Simulation summary

When CeThO4 (I41/amd) is calculated with HSE06, the calculated band gap is 3.50 eV.

When Cs3In4Bi4 (I4/mmm) (wavelength: 633, thickness: 10) is calculated with r²SCAN+rVV10, from the optical spectrum, the plasma energy of the free electrons is 3.56 eV.

Measurements on NbAs (I41md) find a volume of 17.39 Å³/atom (diffraction). When niobium arsenide (#187) is calculated with r2SCAN, the volume is 17.6 Å³/atom.

We ran r²SCAN+rVV10 on Li4In2H (Cmmm) and found that its density is 3.91 g/cm³, its cohesive energy is 2.36 eV/atom and its states at Fermi level is 0.162 per eV per atom.

When Sc3MgN (Pm-3m) is calculated with PBEsol with the coupling to phonons, the Sommerfeld coefficient γ is 28.05 mJ/(mol K²).

When Ac4As3Br (Pm-3m) is calculated with r²SCAN+rVV10, the volume is 32.3 Å³/atom.

We ran r2SCAN on sodium scandium tetrafluoride (#125) and found that its calculated band gap is 6.09 eV.

When PdRhO2 (R-3m) is calculated with r²SCAN+rVV10, the share of sunlight that a flat surface absorbs is 58 %, the plasmonic quality −ε1/ε2 at 633 nm is 0.00 and the reflectance at 633 nm is 39 %.